DFT results

crystal	symmetry	case	functional	remark	result	experimental value
Mo1 Se1 Te1	No. 8	(100) biaxial strain, ε = -1.5%	rev-vdW-DF2	-	strain energy 6.072 meV per atom; mean in-plane stress (negative in compression) -2.792 GPa	-
NiCo6Al	P4/mmm	-	PBEsol	-	DOS near E_F (about ±0.2 eV) 1.378 states/eV per atom; DOS spin polarization near E_F -68.61 %; largest single-site spin moment (m_max) 1.610 Bohr magnetons; MAE (positive for easy axis) 0.002 meV per atom; K_u 0.035 MJ/m³; atomic orbital magnetic moment (most magnetic element) 0.068 Bohr magnetons	-
Cr1 Pb4 S2 Te3	No. 107	-	r2SCAN	-	net magnetic moment μ 0.39 μB per atom	-
C24H20ClNO2S2	No. 2	-	rVV10	-	V/N 10.5 Å3/atom	volume = 10.91 Å³/atom (150 K, diffraction)
C1 N1	No. 58	-	evGW0@r2SCAN	-	calculated band-gap energy 5.93 eV	-
HfZrB2	P4/mmm	-	PBEsol	without LO-TO splitting	highest Γ-point phonon frequency 556 cm^-1	-
ordered Pd4Te0.5Se0.5	No. 5	biaxially strained by +2% in the (001) plane, cell otherwise fixed	PBEsol	-	calculated band-gap energy 0.00 eV	-
F4 Ir1	No. 43	at a pressure of 5 GPa	r2SCAN	-	V/N 11.6 Å3/atom	-